Compound; Symmetry; Case; Theory; Remark; Result; lab value
GaCl; Cmcm; +1.6% uniaxial strain along [001], other dimensions held; PET-OMat-S+D3(BJ) (machine-learned potential); doubtful: it relaxed to a cell whose proportions differ from the given one's by over 8%; "E_strained − E_unstrained 1.417 meV/atom; σ_uniaxial (tensile > 0) 1.073 GPa"; -
MoCu2Al; P63/mmc, #194; -; r2SCAN-L; doubtful: it includes the strain energy of another functional's geometry; formation enthalpy 0.14 eV atom⁻¹; -
BaPbHgO2Br2; Cm; -; PBEsol; -; theoretical min. direct gap 2.725 eV; -
10H-ZnS; P63mc; -; r2SCAN+D3(BJ)-ATM; -; volume per atom 19.4 Å³ per atom; volume = 19.76 Å³/atom (10-layer polytype, diffraction)
CdSn2As2; R-3m; -; r2SCAN; without LO-TO splitting; highest-frequency Γ mode without LO–TO splitting 184 cm⁻¹; -
LuAl2N3; Imm2, #44; -; PET-OMat-S+D3(BJ) (machine-learned potential); -; softest optical mode frequency at q = 0 (negative if unstable) 175.0 cm⁻¹; -
ordered Mg0.5Cd0.5Se; Pmn21, #31; -; SCAN+rVV10; -; volume per atom 25.0 Å³ per atom; -
TiTaNb2C2; P3m1, #156; -; PET-OMAD-S (machine-learned potential); -; "elastic tensor component C44 46.18 GPa; ν_VRH 0.326; speed of sound (longitudinal, polycrystalline) 5.590 km s⁻¹; vt (polycrystal) 2.839 km s⁻¹; Debye temperature from elastic wave velocities 397.8 K"; -
Hf2TiCN2; I4/mmm; -; PBEsol; -; density of electronic states g(E) within roughly 0.2 eV on either side of the Fermi level 0.271 states/eV per atom; -
β-Mg2Si; -; -; LAK; -; theoretical min. direct gap 2.808 eV; smallest direct gap = 2.17 eV (roughly, at 77 K, by reflectivity)
MgSi2O5; Cmcm; -; SevenNet-l3i5 (machine-learned potential); -; formation enthalpy -2.56 eV atom⁻¹; -
SiF4; I-43m; -; HSE06+D3; -; theoretical band gap Eg 10.25 eV; -
InI; Cmcm, #63; -; r2SCAN; without LO-TO splitting; highest-frequency Γ mode without LO–TO splitting 82 cm⁻¹; -
Ta2VC2; R-3m, #166; -; PBEsol; -; bulk resistivity at room temperature 15.5 μΩ·cm; -
SiH4; C2/c; at 8 GPa; r2SCAN+rVV10; -; volume per atom 7.9 Å³ per atom; -
LaZn2P2; I4/mmm, #139; on the lattice of LaCu2P2; HSE06; -; theoretical band gap Eg 0.00 eV; -
ordered In0.2Al0.8P0.6As0.4; R3m, #160; at 1.5 GPa; r2SCAN+D3(BJ); -; "ε∞ (isotropic average) 8.032; long-wavelength index of refraction (isotropic average) 2.834; birefringence Δn (ne − no) 0.022"; -
AlGeO3; P-31m, #162; at 5 GPa; PBEsol; -; "softest optical mode frequency at q = 0 (negative if unstable) 191.2 cm⁻¹; κl,avg (300 K) 46.17 W/(m·K); lattice contribution to the thermal conductivity normal to the c axis at 300 K 52.84 W/(m·K); phonon thermal conductivity along the c-axis at 300 K 32.84 W/(m·K); isotropic average of the lattice thermal conductivity tensor at 300 K in the absence of isotopic disorder 47.86 W/(m·K)"; -
CsOsF6; R-3m, #166; -; PBEsol; -; volume per atom 18.8 Å³ per atom; -
ordered Ga1.5Al0.5NSb; Cmm2, #35; -; revTPSS; -; density of electronic states g(E) within roughly 0.2 eV on either side of the Fermi level 0.269 states/eV per atom; -
GaTe; R-3m; -0.75% uniaxial strain along [11-20]; rVV10; -; "density of electronic states g(E) within roughly 0.2 eV on either side of the Fermi level 0.038 states/eV per atom; E_strained − E_unstrained 0.306 meV/atom; σ_uniaxial (tensile > 0) -0.422 GPa"; -
LaSi2NbO8; I-4m2, #119; -; r2SCAN; -; volume per atom 11.9 Å³ per atom; -
Hf3Bi2; R-3m, #166; -; PBEsol; -; "elastic tensor component C33 148.1 GPa; elastic tensor component C44 45.22 GPa; ν_VRH 0.291; speed of sound (longitudinal, polycrystalline) 3.292 km s⁻¹; vt (polycrystal) 1.787 km s⁻¹; Debye temperature from elastic wave velocities 205.0 K"; -
AgTaO3; R-3c; -; PBEsol; -; "Voigt–Reuss–Hill shear modulus 72.64 GPa; Hill Young's modulus EH 194.2 GPa; elastic tensor component C11 310.1 GPa; elastic tensor component C12 129.1 GPa; elastic tensor component C13 158.7 GPa"; -
hexagonal NbB2; -; -; optPBE-vdW; -; ρλ along the c-axis 5.915 10⁻¹⁶ Ω m²; -
Au2CuSbSe4; I-42m; at 1 GPa; AM05; -; density of electronic states g(E) within roughly 0.2 eV on either side of the Fermi level 0.463 states/eV per atom; -
Mg3InAlS6; R3m, #160; -; HSE06+D3(BJ); -; "theoretical min. direct gap 1.624 eV; harmonic average of the effective mass of holes over crystal directions 0.798 m_0"; -
Sn3PbF4Br4; Cm; -; r2SCAN+rVV10; -; "harmonic average of the effective mass of holes over crystal directions 0.905 m_0; highest Γ-point phonon frequency of the simulation cell 348.5 cm⁻¹; enthalpy of mixing ΔH_mix from the P21/m end members SnFBr and PbFBr 0.492 meV/atom"; -
NaSr2AcTe2Se2; P2/m, #10; +1% uniaxial strain along [010]; PBEsol; without LO-TO splitting; highest-frequency Γ mode without LO–TO splitting 174 cm⁻¹; -
InGa2SbAs4; Pmm2, #25; -; r2SCAN; -; volume per atom 26.9 Å³ per atom; -
ordered Ba0.75Sr0.25CuSb; C2/m, #12; -; HSE06; -; enthalpy of mixing ΔH_mix from the P63/mmc end members BaCuSb and SrCuSb 4.300 meV/atom; -
Fe3Ge; Fm-3m; -; PBEsol; without LO-TO splitting; highest-frequency Γ mode without LO–TO splitting 268 cm⁻¹; -